First-principles data

formula	space group	case	theory	remark	result	measured
CsCl-type PbS	-	pressurized to 1.5 GPa	PBEsol	doubtful	N(E) within ~0.2 eV of EF 0.352 states/eV per atom	-
ScRh4In3	Pmmm	-	r2SCAN	-	E_f -0.7 eV per atom	-
Hf₂Fe₇	C2/m	-	N12	-	N(E) within ~0.2 eV of EF 0.972 states/eV per atom; spin polarization near EF -31.99 %; largest on-site spin moment 2.185 μ_B	-
CsInBiH	P3m1	ε_biax = +1% in the (0001) plane	sX-LDA	-	onset of the high-absorption region (α ≥ 10/μm) 1.563 eV; power reflection coefficient at 589 nm 32.86 %; refractive index at 589 nm 3.445; Im(ñ) at 589 nm 0.875; refractive index at 193 nm 0.738; Im(ñ) at 193 nm 1.619	-
La₂CoIn₈	P4/mmm	-	HSE06	-	C33 116.9 GPa; C44 35.09 GPa; Poisson's ratio νH in the Hill approximation 0.251; polycrystalline longitudinal elastic wave velocity vl 3.836 km/s; transverse elastic wave velocity in the polycrystal 2.213 km/s; Debye temperature from elastic constants 251.4 K	-
CaTi2O4	Cmcm	-0.5% biaxial strain in the (001) plane	GFN1-xTB (tight binding)	-	N(E) within ~0.4 eV of EF 1.325 states/eV per atom	-
Al5P4Sb	R3m	+1.5% uniaxial strain along [0001], other dimensions held	PET-OMat-S (machine-learned potential)	-	elastic strain energy 2.412 meV atom⁻¹; uniaxial tensile stress (negative in compression) 2.235 GPa	-
SrCuMnGe₂	I4̄m2	+1% uniaxial strain parallel to [001]	r2SCAN	-	N(E) within ~0.2 eV of EF 0.244 states/eV per atom; spin polarization near EF 36.66 %; largest on-site spin moment 3.920 μ_B; orbital magnetic moment of the most magnetic element 0.012 μ_B; elastic strain energy 0.647 meV atom⁻¹; uniaxial tensile stress (negative in compression) 0.993 GPa	-
SnGe2O4	Pmc21	-	MACE-MPA-0 (machine-learned potential)	-	G_VRH 25.75 GPa; modulus of elasticity (Hill average) 68.03 GPa; Poisson's ratio νH in the Hill approximation 0.321; polycrystalline longitudinal elastic wave velocity vl 4.253 km/s; transverse elastic wave velocity in the polycrystal 2.184 km/s; Debye temperature from elastic constants 299.2 K	-
InGaAl₁₀N₁₀As₂	P1	-	MACE-MPA-0 (machine-learned potential)	-	V/N 13 Å³/atom	-
HfSi₅N₈	I4̄	under biaxial strain of +3% in the (001) plane, other dimensions fixed	B3PW91	-	computed band gap 4.8 eV	-
LaNiSn2	Cmcm	+1.6% biaxial strain in the (001) plane	PBEsol	-	N(E) within ~0.2 eV of EF 0.478 states/eV per atom; elastic strain energy 4.995 meV atom⁻¹; half-trace of the in-plane stress tensor (compression negative) 2.169 GPa	-
Pd₂CoNi₄	Imm2	-	MACE-MPA-0 (machine-learned potential)	-	V/N 12 Å³/atom	-
CH2ClI	Pna21	+0.5% biaxial strain in the (001) plane	LDA	-	average electron effective mass 1.63 m_0	-
HfFe₅	F4̄3m	under biaxial strain of +2% in the (001) plane, other dimensions fixed	HSE06	-	magnetization M 2.0 μB/atom	-
C₁₂H₁₀Cl₂HgN₂O₄	P1̄	ε_biax = -3% in the (001) plane	HSE06+D3	-	unit-cell edge length a 3.742 Å; cell parameter along the b axis 6.175 Å; cell parameter along the c axis 15.08 Å; density 2.541 g cm⁻³; average nearest-neighbour interatomic distance 1.256 Å; minimum distance from Hg to its nearest neighbors 2.398 Å	C12H10Cl2HgN2O4 (P-1): a = 3.83, b = 6.563, c = 14.583 Å (single crystal, 298 K, single-crystal X-ray diffraction, on the paper's own axes)
ZrSn3Se8	P-3m1	-	r2SCAN+D3(BJ)	-	average electron effective mass 0.44 m_0	-
V₂AlC	R3m	-	BLYP	doubtful: it includes the strain energy of another functional's geometry	E_f -0.5 eV per atom	V2AlC (P63/mmc): formation enthalpy -188.3 kJ/mol (298 K, from measured equilibrium temperature)
Al₃NAs₂	P3̄m1	-	HSE06	-	V/N 14 Å³/atom	-
Ba4As2O	I4mm	-	PBEsol	-	unit-cell edge length a 5.057 Å; cell parameter along the c axis 17.39 Å; density 5.341 g cm⁻³; average nearest-neighbour interatomic distance 2.849 Å	-
V4TiSSe9	P3m1	-	r2SCAN+rVV10	-	magnetization M 0.3 μB/atom	-
monoclinic HfO2	P21/c	+1.5% shear strain between [010] and [001]	PBEsol	-	average electron effective mass 1.26 m_0	-
NiAgCu₁₂Ge₂	Imm2	ε_biax = -2.4% in the (001) plane	PET-OMat-S (machine-learned potential)	-	elastic strain energy 8.143 meV atom⁻¹; half-trace of the in-plane stress tensor (compression negative) -4.598 GPa	-
La₃Li₃Bi₄	I4̄3d	-	MACE-MPA-0 (machine-learned potential)	-	lowest optical-branch frequency at the BZ center (negative for an imaginary mode) 54.49 cm-1	-